| crystal | space group | case | method | remark | result | lab value |
|---|---|---|---|---|---|---|
| Y3Ru2Ni | P4/mmm | -1% biaxial strain in the (110) plane | TASK | - | computed bandgap energy 0.0 eV | - |
| HfZrPd2Cu2Al2 | P-4m2 | - | PET-OMAD-S (machine-learned potential) | - | mean atomic volume 15 A^3/atom | - |
| Ca2In2S5 | P-3m1 | biaxial ε_∥ = +1.6%, (0001) plane | vdW-DF2 | - | lowest zone-center optical phonon frequency (negative if imaginary) 32.50 cm-1 | - |
| NaAlSiSe4 | I-4 | - | r²SCAN | - | hole eff. mass (directional harmonic avg.) 1.264 m0 | - |
| Rh2CuTi3 | Cmmm | - | r²SCAN | - | heat of formation -0.6 eV atom⁻¹ | - |
| V5NbC2N4 | Amm2 | - | SCAN+rVV10 | doubtful: it includes the strain energy of another functional's geometry | heat of formation -0.9 eV atom⁻¹ | - |
| Ti2AlAg | P4/mmm | - | HSE12 | - | computed bandgap energy 0.0 eV | - |
| Fe3GaAl2 | P4/mmm | biaxial ε_∥ = -2.4%, (001) plane | PBEsol | - | (001) out-of-plane strain 2.938 % | - |
| Ti2CuPd5 | I4/mmm | - | LDA | - | net magnetization 0.1 μ_B/atom | - |
| K2CdTe2 | Ibam | - | r²SCAN | - | heat of formation -1.1 eV atom⁻¹ | - |
| ScCo3C | Pm-3m | - | PBEsol | without LO-TO splitting | top zone-centre optical mode 614 cm-1 | - |
| CdZnSeTe | P3m1 | - | SCAN+rVV10 | - | heat of formation -0.5 eV atom⁻¹ | - |
| ScGa2AlN4 | Cmmm | - | PBEsol | - | mean atomic volume 10 A^3/atom | - |
| NaIF2 | P63/mmc | - | LDA | - | heat of formation -2.0 eV atom⁻¹ | - |
| NbP | Cmcm | - | vdW-DF3-opt2 | - | heat of formation -0.8 eV atom⁻¹ | - |
| AuPd2Zn | P4/mmm | - | PBEsol | - | G_H 39.94 GPa; Young's modulus (Voigt–Reuss–Hill average) 111.3 GPa; stiffness matrix element C11 222.0 GPa; stiffness matrix element C12 122.8 GPa; stiffness matrix element C13 173.8 GPa; stiffness matrix element C33 194.4 GPa | - |
| ScMgLa2 | Pmm2 | - | PBEsol | - | bulk elastic modulus 35 GPa | - |
| CsYCdI6 | P312 | - | LDA | - | hole eff. mass (directional harmonic avg.) 1.357 m0; stiffness matrix element C11 23.66 GPa; stiffness matrix element C12 13.00 GPa; stiffness matrix element C13 12.13 GPa; stiffness matrix element C33 7.83 GPa | - |
| Ta3Sn | Cmcm | - | HSE06 | - | mean atomic volume 19 A^3/atom | Ta3Sn (Pm-3n): volume 18.36 Å³/atom (diffraction) |
| SbGaO3 | Pcca | - | N12-SX | - | computed bandgap energy 3.0 eV | - |
| YGeS | P4/nmm | - | PBEsol | - | bulk elastic modulus 88 GPa | - |
| HgZn4Te5 | I-4m2 | - | PBEsol | doubtful | static dielectric constant ε_0 14 | - |
| Cs2PbCl2At2 | I4/mmm | - | r²SCAN | - | lowest zone-center optical phonon frequency (negative if imaginary) 21.74 cm-1; average high-frequency dielectric constant 3.667; mean long-wavelength refractive index 1.915 | - |
| InAl7N5P3 | Pm | - | LDA | - | heat of formation -0.9 eV atom⁻¹ | - |